Simulation summary

PET-OMat-S (machine-learned potential) run on Sc6Ga2CN7 (Cm, No. 8), near configuration (remark: doubtful: the cells may differ in a second way, such as a distortion that only some of them made, so their differences needn't come from the stated change) finished: pair binding energy (negative = bound) = -0.368 eV
DFT-r2SCAN run on B4N3P (Cm, No. 8), Si dopant on a B site (SiB) (next to 2 N), 1 of 16 replaced finished: cell parameter a = 9.220 Å, b = 2.759 Å, c = 4.838 Å, average distance from the dopant site to its 2 nearest neighbors = 1.722 Å, change in average atomic volume = 3.710 %
DFT (LDA) run on 1T-VTe2 (P-3m1) finished: density of states within about 0.2 eV of the Fermi energy = 0.840 states/eV per atom, Fermi velocity averaged over the Fermi surface = 2.516 10⁵ m/s, spin polarisation of the electronic states near the Fermi level = 11.63 %, maximum atom-resolved spin moment = 0.740 Bohr magnetons
DFT-PBEsol run on ZnP2, (001) film, about 14 Å thick finished: cell parameter a = 5.027 Å, b = 5.027 Å, average nearest-neighbor distance = 2.225 Å, z_max − z_min of the atomic positions = 12.00 Å
DFT (LDA) run on MnP-type CrP (Pnma), (100) surface, 10.7 Å film (remark: doubtful) finished: magnetic moment = 0.03 μB/atom
PET-OMat-S (machine-learned potential) run on Ru5Si3 (Pbam, No. 55), neutral missing Ru atom (VRu) (next to 8 Ru and 6 Si), silicon-rich, 32 atoms/cell finished: formation energy = 1.33 eV
DFT-PBE run on ordered Al0.75In0.25N (Pm-3m, No. 221) finished: cell parameter a = 4.285 Å
SevenNet-l3i5 (machine-learned potential) run on SnGePI (Pmn21), sheet, 1 layer (remark: doubtful: it includes the strain energy of another functional's geometry) finished: E_f = -0.17 eV/atom
DFT-r2SCAN run on PdAuSn8 (C222), (010) surface, 5.8 Å film (remark: doubtful: it includes the strain energy of another functional's geometry) finished: surface energy = 0.33 J/m^2
PBEsol+U run on (110) half-Heusler NbFeSb surface, film thickness 16.8 Å (remark: doubtful) finished: calculated band gap = 0.00 eV; vs measured: bulk NbFeSb (F-43m): band gap 0.41 eV (room-temperature FTIR reflectance)
PBE+D3(BJ) run on In4TeSeS2 (Cm), sheet, 1 layer finished: E_f = -0.40 eV/atom
HSE06@PBE run on (010) InI surface (Cmcm, No. 63), film thickness 6.2 Å finished: calculated direct band gap = 2.772 eV
DFT-r2SCAN run on CrReO4 (P-43m, No. 215), N dopant on an O site (NO), doped with 3.12% nitrogen finished: calculated energy gap between occupied and unoccupied states = 0.000 eV
DFT-PBEsol run on (110) AlCu surface (P4/mmm, No. 123), film thickness 7.9 Å finished: density of states within about 0.2 eV of the Fermi energy = 0.468 states/eV per atom
DFT-PBE run on (100) IrPtO4 surface (Cmmm, No. 65), film thickness 12.9 Å finished: average nearest-neighbor distance = 1.989 Å, vertical distance between the film's topmost and bottommost nuclei = 12.24 Å, separation of the closest pair of atoms = 1.971 Å
DFT-PBE run on (110) ordered PbSe0.5Te0.5 surface (Pmc2_1, No. 26), film thickness 9.5 Å (remark: doubtful: it includes the strain energy of another functional's geometry) finished: surface energy = 0.14 J/m^2